Computed values

InGaAl2P4 [Amm2] | DFT-HSE06 | theoretical max. energy gap near E$_F$ 2.153 eV | theoretical occupied-unoccupied gap 2.153 eV
SnBiSbTe4, sheet | SG4 | theoretical max. energy gap near E$_F$ 0.581 eV | theoretical occupied-unoccupied gap 0.581 eV
Zn4HfSnO8 [P2/m], neutral O vacancy (next to 1 Sn and 2 Zn), 28-atom cell | DFT-HSE06 | theoretical max. energy gap near E$_F$ 2.736 eV | theoretical occupied-unoccupied gap 2.736 eV
monoclinic indium aluminum arsenide InAl$_5$As$_6$ [C2, No. 5] | GW (G0W0@PBE) | theoretical max. energy gap near E$_F$ 1.816 eV | theoretical occupied-unoccupied gap 1.816 eV
monoclinic barium hafnium sulfide Ba$_2$HfS$_4$ [P2$_1$/m, No. 11], $\mathrm{Va_{S}}^{×}$ center (site 3 of 3), 28-site supercell | DFT-HSE06 | theoretical max. energy gap near E$_F$ 2.627 eV | theoretical occupied-unoccupied gap 1.026 eV
YSc5InN7 [R3m], neutral N vacancy (site 2 of 7), 42-atom cell | DFT-HSE06 (remark: doubtful) | theoretical max. energy gap near E$_F$ 0.480 eV
tetragonal lithium indium gallium selenide Li$_2$InGaSe$_4$ [I$\bar{4}$, No. 82], $\mathrm{Va_{In}}^{×}$ center, 40-site supercell | PBE0 (remark: doubtful) | theoretical max. energy gap near E$_F$ 1.323 eV
zinc-blende gallium mononitride, substitutional vanadium impurity at the Ga site, 1 out of 16 | DSH (remark: doubtful) | theoretical max. energy gap near E$_F$ 3.327 eV [expt.: undoped GaN (zincblende, F-43m): band gap = 3.23 eV (direct, modulated photoreflectance)]
cubic lead aluminum niobium oxide Pb$_2$AlNbO$_6$ [Fm$\bar{3}$m, No. 225], $\mathrm{Sn_{Pb}}$ center, 1 out of 8 | DFT-PBEsol | theoretical max. energy gap near E$_F$ 2.056 eV | theoretical occupied-unoccupied gap 2.056 eV
monoclinic ordered ZnS$_{0.375}$Te$_{0.625}$ [Pm, No. 6], $\mathrm{Va_{Zn}}^{×}$ center (site 8 of 8), 32-site supercell | DFT-HSE06 (remark: doubtful: the moment doesn't fit the electron count, so bands are partly filled on this k-mesh) | theoretical max. energy gap near E$_F$ 1.245 eV | theoretical occupied-unoccupied gap 0.000 eV | net spin magnetization integrated over the cell 0.503 Bohr magnetons | largest atomic spin magnetic moment 0.220 Bohr magnetons
monoclinic ZrS$_2$I$_2$ [C2/m, No. 12], $\mathrm{Zr_{S}}^{×}$ center (site 1 of 2), 30-site supercell | rVV10 | theoretical max. energy gap near E$_F$ 0.782 eV | theoretical occupied-unoccupied gap 0.119 eV
monoclinic lutetium disilicate [C2/m, No. 12], $\mathrm{Ni_{Si}}$ center, 1 out of 6 | HISS (remark: doubtful: the cell isn't fully relaxed) | theoretical max. energy gap near E$_F$ 3.115 eV | theoretical occupied-unoccupied gap 3.115 eV | net spin magnetization integrated over the cell 4 Bohr magnetons | largest atomic spin magnetic moment 2.129 Bohr magnetons [expt.: undoped Lu2Si2O7 (C2/m): optical gap = 7.15 eV (10 K, exciton peak in synchrotron VUV luminescence excitation)]